First-principles data

Crystal & Symmetry & Case & measured & Theory & Result \\
\hline
MnCO3 & P2/c & - & - & r²SCAN+U+rVV10 & theoretical band gap E$_{g}$ 4.13 eV \\
Ba2FeRuO6 & R3m & - & - & r²SCAN & density 6.58 g/cc; E$_{hull}$ (compound itself excluded from the hull) 16 meV atom⁻¹; cohesive energy of the solid 5.38 eV per atom; density of states at the Fermi level 0.11 per eV per atom \\
cubic TlI & I$\bar{4}$3m & - & TlI (α): formation enthalpy = -29.56 kcal/mol, or -0.6409 eV/atom (298 K) & r²SCAN & formation energy per atom -0.60 eV per atom \\
cubic perovskite RbMgF$_{3}$ & Pm$\bar{3}$m & - & - & HSE06 & volume 13.6 Å³/atom \\
orthorhombic CaLaFe$_{2}$O$_{6}$ & Pmn2$_{1}$ & - & CaLaFe2O6 (P-1): volume = 12.11 Å³/atom (diffraction) & r²SCAN & volume 11.3 Å³/atom \\
Rb2Pt2CrS4 & Fmmm & - & - & r²SCAN+rVV10 & magnetic moment per atom 0.00 μB/atom \\
monoclinic BiOsSe & P2$_{1}$/c & - & - & r²SCAN+rVV10 & formation energy per atom -0.04 eV per atom \\
trigonal Li$_{2}$LaLuSn$_{2}$ & P$\bar{3}$m1 & - & - & r²SCAN & modulus of rigidity (G) 44 GPa; elastic modulus 104 GPa \\
tetragonal Cs$_{2}$CoFe$_{2}$O$_{6}$ & I$\bar{4}$2d & - & - & r²SCAN+U & magnetic moment per atom 0.00 μB/atom \\
tetragonal TlGaO$_{2}$ & I$\bar{4}$2d & - & - & r²SCAN & density 7.95 g/cc; E$_{hull}$ (compound itself excluded from the hull) 26 meV atom⁻¹; cohesive energy of the solid 4.20 eV per atom \\
trigonal Ta$_{2}$Si$_{4}$C$_{7}$ & P$\bar{3}$m1 & - & - & PBE & formation energy per atom -0.05 eV per atom \\
tetragonal La$_{2}$Mn$_{2}$O$_{3}$Se$_{2}$ & I4/mmm & - & - & PBEsol+DMFT at 600 K & relative spectral weight of the magnetic ions at the poorer edge of that gap 24 % \\
Ca4NiO5 & R-3m & - & - & r²SCAN+U & formation energy per atom -2.84 eV per atom \\
Pd(CN)2 & Fdd2 & - & - & r²SCAN+rVV10 & theoretical band gap E$_{g}$ 2.85 eV \\
orthorhombic ZrCu$_{2}$BeAl$_{2}$ & Cmmm & - & - & r²SCAN & volume 14.0 Å³/atom \\
triclinic GdWO$_{3}$N & P1 & pH: 7 & - & a Pourbaix diagram (r²SCAN+rVV10, with tabulated energies of ions and oxides) & thermodynamic driving force for aqueous decomposition at pH 7 and a potential of 1.23 V 0.82 eV per atom; mole fraction of constituent elements other than O and H leached or evolved as gas at 1.23 V, pH 7 100 %; V(O-containing solid products)/V(parent) at pH 7, E = 1.23 V 0.0 \\
hexagonal RaNiO$_{3}$ & P6$_{3}$/mmc & - & - & r²SCAN & volume 14.0 Å³/atom \\
orthorhombic YH$_{2}$BO$_{4}$ & Fdd2 & - & - & HSE06 & volume 8.3 Å³/atom \\
trigonal KFeMo$_{2}$O$_{8}$ & P$\bar{3}$m1 & - & - & r²SCAN & volume 16.4 Å³/atom \\
monoclinic Ba$_{2}$BiAcO$_{6}$ & C2/m & - & - & r²SCAN & formation energy per atom -2.56 eV per atom \\
triclinic Re$_{3}$Se$_{4}$Cl & P$\bar{1}$ & - & - & r²SCAN+rVV10 & density 8.49 g/cc; E$_{hull}$ (compound itself excluded from the hull) -35 meV atom⁻¹; cohesive energy of the solid 5.09 eV per atom \\
trigonal Ba$_{3}$PbHf$_{2}$O$_{9}$ & P$\bar{3}$m1 & - & - & r²SCANh & volume 14.8 Å³/atom \\
trigonal Tl$_{2}$Fe$_{3}$O$_{3}$(SO$_{4}$)$_{2}$ & P321 & - & - & r²SCAN & density 4.56 g/cc; cohesive energy of the solid 4.53 eV per atom; density of states at the Fermi level 0.097 per eV per atom \\
orthorhombic HfNAt & Pmmn & - & - & r²SCAN+rVV10 & volume 24.8 Å³/atom \\